At the MACE-MPA-0+D3(BJ) (machine-learned potential) level, MnSe [#36] (remark: doubtful) shows a Voigt–Reuss–Hill shear modulus of 10.97 GPa, a Hill Young's modulus E_H of 30.29 GPa, a polycrystalline Poisson's ratio ν (Hill average) of 0.381, a longitudinal wave speed c_L in a polycrystal of 3.605 km/s, an aggregate shear-wave velocity V_S of 1.581 km/s and a Θ_D (elastic) of 181.0 K. When MnSe (cubic, Fm-3m) is measured, the Debye temperature is 360 K.

At the GFN1-xTB (tight binding) level, fcc Ag shows a Voigt–Reuss–Hill shear modulus of 21.69 GPa, a Hill Young's modulus E_H of 61.16 GPa, an elastic stiffness c11 of 131.3 GPa, an elastic stiffness c12 of 104.0 GPa, an elastic stiffness c44 of 29.62 GPa and a polycrystalline Poisson's ratio ν (Hill average) of 0.410. As measured, Ag (Fm-3m) has a shear modulus of 28 GPa (single crystal), a Young's modulus of 83 GPa (bulk reference value), a C11 of 123 GPa, a C12 of 93.4 GPa (single crystal, 293 K), a C44 of 46.1 GPa and a Poisson's ratio of 0.38 (fcc).

At the PET-MAD-S 1.6 (machine-learned potential) level, Ga2BSb3 [#156] shows a Voigt–Reuss–Hill shear modulus of 38.05 GPa, a Hill Young's modulus E_H of 94.38 GPa, an elastic stiffness c11 of 111.1 GPa, an elastic stiffness c12 of 33.44 GPa, an elastic stiffness c13 of 30.28 GPa and an elastic stiffness c33 of 136.1 GPa.

At the MACE-MPA-0 (machine-learned potential) level, Hf4Ni7Ge6 [#229] shows a Voigt–Reuss–Hill shear modulus of 80.13 GPa, a Hill Young's modulus E_H of 205.2 GPa, an elastic stiffness c11 of 266.5 GPa, an elastic stiffness c12 of 100.2 GPa, an elastic stiffness c44 of 78.18 GPa and a polycrystalline Poisson's ratio ν (Hill average) of 0.280.

At the MACE-MPA-0 (machine-learned potential) level, Cu2InScO4 [#164] shows a Voigt–Reuss–Hill shear modulus of 36.15 GPa, a Hill Young's modulus E_H of 98.78 GPa, an elastic stiffness c11 of 175.5 GPa, an elastic stiffness c12 of 71.13 GPa, an elastic stiffness c13 of 86.02 GPa and an elastic stiffness c33 of 316.2 GPa.

At the MACE-MPA-0 (machine-learned potential) level, InGa2AlSb4 [#160] shows a Voigt–Reuss–Hill shear modulus of 22.87 GPa, a Hill Young's modulus E_H of 59.06 GPa, an elastic stiffness c11 of 83.07 GPa, an elastic stiffness c12 of 31.05 GPa, an elastic stiffness c13 of 26.18 GPa and an elastic stiffness c33 of 91.20 GPa.

At the MACE-MPA-0 (machine-learned potential) level, Ba2NbSnO6 [P4/mmm] shows a Voigt–Reuss–Hill shear modulus of 74.51 GPa, a Hill Young's modulus E_H of 181.9 GPa, an elastic stiffness c11 of 221.6 GPa, an elastic stiffness c12 of 58.55 GPa, an elastic stiffness c13 of 52.45 GPa and an elastic stiffness c33 of 207.1 GPa.

According to DFT-LDA, ZrO2 [#225] has a Voigt–Reuss–Hill shear modulus of 120.2 GPa, a Hill Young's modulus E_H of 314.0 GPa, an elastic stiffness c11 of 586.1 GPa, an elastic stiffness c12 of 112.9 GPa and an elastic stiffness c44 of 73.55 GPa. Measurements on it find a Young's modulus of 210 GPa (cubic), a C11 of 410 GPa (cubic, single crystal, Y2O3-stabilised, 4-20 wt% Y2O3), a C12 of 110 GPa (cubic, single crystal) and a C44 of 60 GPa (cubic, single crystal). Measurements on ZrO2 (phase not stated) find a shear modulus of 95 GPa (ceramic, 298 K, dense, CaO-stabilised).

At the SevenNet-0 (machine-learned potential) level, cubic Li3Bi [#225] shows a Voigt–Reuss–Hill shear modulus of 8.10 GPa, a Hill Young's modulus E_H of 22.24 GPa, an elastic stiffness c11 of 33.43 GPa, an elastic stiffness c12 of 27.34 GPa and an elastic stiffness c44 of 15.20 GPa.

At the PET-OMat-S (machine-learned potential) level, Hf [#225] shows a Voigt–Reuss–Hill shear modulus of 39.27 GPa, a Hill Young's modulus E_H of 102.7 GPa, an elastic stiffness c11 of 115.9 GPa, an elastic stiffness c12 of 75.03 GPa, an elastic stiffness c44 of 60.73 GPa and a polycrystalline Poisson's ratio ν (Hill average) of 0.307. As measured, Hf (P63/mmc) has a Young's modulus of 141 GPa (293 K). As measured, Hf (hcp, P63/mmc) has a shear modulus of 56 GPa (polycrystal, 298 K) and a Poisson's ratio of 0.3.

At the DFT (PBEsol) level, Sr2PtSO6 [#12] shows a Voigt–Reuss–Hill shear modulus of 34.73 GPa, a Hill Young's modulus E_H of 89.41 GPa, a polycrystalline Poisson's ratio ν (Hill average) of 0.287, a longitudinal wave speed c_L in a polycrystal of 4.433 km/s and an aggregate shear-wave velocity V_S of 2.422 km/s.

At the PET-OMat-S (machine-learned potential) level, HfZrN2 [#123] (P4/mmm ordering, 22% unlike pairs) shows a Voigt–Reuss–Hill shear modulus of 131.5 GPa, a Hill Young's modulus E_H of 334.8 GPa, a frequency of the highest optical mode at Γ in the computed cell of 515.4 cm⁻¹, an energy relative to the ordered P4mm structure of 3.665 meV/atom, a polycrystalline Poisson's ratio ν (Hill average) of 0.273 and a longitudinal wave speed c_L in a polycrystal of 6.364 km/s.

According to PET-OMAD-S+D3(BJ) (machine-learned potential), In2PAs [P-4m2] has a Voigt–Reuss–Hill shear modulus of 27.81 GPa, a Hill Young's modulus E_H of 72.89 GPa, an elastic stiffness c11 of 109.2 GPa, an elastic stiffness c12 of 31.81 GPa, an elastic stiffness c13 of 52.10 GPa and an elastic stiffness c33 of 86.90 GPa.

According to EAM (force field), Ti2AgAl5 [#3] has a Voigt–Reuss–Hill shear modulus of 18.93 GPa, a Hill Young's modulus E_H of 52.12 GPa, a polycrystalline Poisson's ratio ν (Hill average) of 0.376, a longitudinal wave speed c_L in a polycrystal of 4.844 km/s, an aggregate shear-wave velocity V_S of 2.157 km/s and a Θ_D (elastic) of 280.4 K.

According to Stillinger-Weber (force field), Cd4HgSe5 [#160] has a Voigt–Reuss–Hill shear modulus of 28.37 GPa, a Hill Young's modulus E_H of 72.24 GPa, an elastic stiffness c11 of 93.90 GPa, an elastic stiffness c12 of 34.28 GPa, an elastic stiffness c13 of 31.23 GPa and an elastic stiffness c33 of 96.95 GPa.

According to revPBE+D3(BJ), WZ InP has a Voigt–Reuss–Hill shear modulus of 30.43 GPa, a Hill Young's modulus E_H of 79.29 GPa, an elastic stiffness c11 of 110.8 GPa, an elastic stiffness c12 of 50.40 GPa and an elastic stiffness c13 of 37.28 GPa. In experiments on InP (F-43m), the shear modulus is 34.3 GPa (isotropic average of measured elastic constants) and the Young's modulus is 95 GPa (polycrystal).

At the MACE-MPA-0 (machine-learned potential) level, Co3Ni3P2As4 [#8] shows a Voigt–Reuss–Hill shear modulus of 63.46 GPa and a Hill Young's modulus E_H of 166.5 GPa.

At the PBE+D3(BJ) level, ZnSe [#129] shows a Voigt–Reuss–Hill shear modulus of 21.07 GPa, a Hill Young's modulus E_H of 51.42 GPa, a total energy per atom referenced to the wurtzite (B4) structure of 161.6 meV/atom and a polycrystalline Poisson's ratio ν (Hill average) of 0.220. When ZnSe (F-43m) is measured, the shear modulus is 28.9 GPa (polycrystal, ultrasonic pulse-echo overlap) and the Young's modulus is 67 GPa (polycrystal, standard CVD). When ZnSe (sphalerite, F-43m) is measured, the Poisson's ratio is 0.28 (CVD material).

At the PBE+D3(BJ) level, Mg2ZnCl6 [#12] shows a Voigt–Reuss–Hill shear modulus of 12.62 GPa, a Hill Young's modulus E_H of 32.10 GPa and a polycrystalline Poisson's ratio ν (Hill average) of 0.271.

According to SevenNet-l3i5 (machine-learned potential), PtPdNi2Ge4 [#6] has a Voigt–Reuss–Hill shear modulus of 35.46 GPa, a Hill Young's modulus E_H of 98.11 GPa, a polycrystalline Poisson's ratio ν (Hill average) of 0.384, a longitudinal wave speed c_L in a polycrystal of 4.392 km/s, an aggregate shear-wave velocity V_S of 1.909 km/s and a Θ_D (elastic) of 259.5 K.

According to PET-OMAD-S (machine-learned potential), Hg4MgSeTe4 [R3m] has a Voigt–Reuss–Hill shear modulus of 10.48 GPa, a Hill Young's modulus E_H of 29.00 GPa, an elastic stiffness c11 of 61.02 GPa, an elastic stiffness c12 of 34.97 GPa, an elastic stiffness c13 of 30.08 GPa and an elastic stiffness c33 of 62.69 GPa.

According to MACE-MPA-0 (machine-learned potential), Bi2ScAlO6 [#187] has a Voigt–Reuss–Hill shear modulus of 43.69 GPa, a Hill Young's modulus E_H of 118.1 GPa, an elastic stiffness c11 of 165.0 GPa, an elastic stiffness c12 of 116.4 GPa, an elastic stiffness c13 of 106.7 GPa and an elastic stiffness c33 of 205.4 GPa.

According to MEAM (force field), MnFe4Co3 [#6] has a Voigt–Reuss–Hill shear modulus of 65.34 GPa, a Hill Young's modulus E_H of 174.1 GPa, a polycrystalline Poisson's ratio ν (Hill average) of 0.332, a longitudinal wave speed c_L in a polycrystal of 5.647 km/s, an aggregate shear-wave velocity V_S of 2.832 km/s and a Θ_D (elastic) of 417.8 K.

At the MACE-MPA-0 (machine-learned potential) level, Ba3ZrHf2O9 [P4/mmm] shows a Voigt–Reuss–Hill shear modulus of 92.83 GPa, a Hill Young's modulus E_H of 232.4 GPa, an elastic stiffness c11 of 296.4 GPa, an elastic stiffness c12 of 86.30 GPa, an elastic stiffness c13 of 85.83 GPa and an elastic stiffness c33 of 295.8 GPa.